{"compound": "orthorhombic ScNiC₂", "space_group": "Amm2", "method": "MACE-MPA-0 (machine-learned potential)", "lowest optical-branch frequency at the BZ center (negative for an imaginary mode) [cm⁻¹]": 168.0}
{"compound": "cubic NiZn₇", "space_group": "Fm3̄m", "system": "-1.2% biaxial strain in the (111) plane", "method": "LDA", "electronic density of states near the Fermi level (within about 0.2 eV) [states/eV per atom]": 0.264}
{"compound": "Mg3TeSe2", "space_group": "Immm", "method": "r²SCAN", "remark": "doubtful", "electron effective mass [m_0]": 0.28}
{"compound": "rhombohedral BaBiO₃", "system": "-2% uniaxial strain along [0001]", "method": "SCAN+rVV10", "atomic volume [A^3/atom]": 16.3, "experiment": "unstrained BaBiO3 (R-3): volume = 16.52 Å³/atom (diffraction)"}
{"compound": "monoclinic BaSrLaTaO₆", "space_group": "Cm", "system": "-3% uniaxial strain along [001]", "method": "TM", "calculated band gap Eg [eV]": 3.72}
{"compound": "Sr4Zr3O10", "space_group": "I4/mmm", "method": "r²SCAN", "reciprocal of the direction-averaged inverse hole effective mass [m_0]": 1.388}
{"compound": "trigonal VTi₂Si₂C₅", "space_group": "P3m1", "system": "-1.5% biaxial strain in the (11-20) plane", "method": "GGA-PBEsol", "atomic volume [A^3/atom]": 11.3}
{"compound": "Pb2Sn2HgS5", "space_group": "R3m", "method": "GGA-PBEsol", "remark": "doubtful: the gap is so narrow that the bands may be crossed or inverted", "calculated band gap Eg [eV]": 0.12}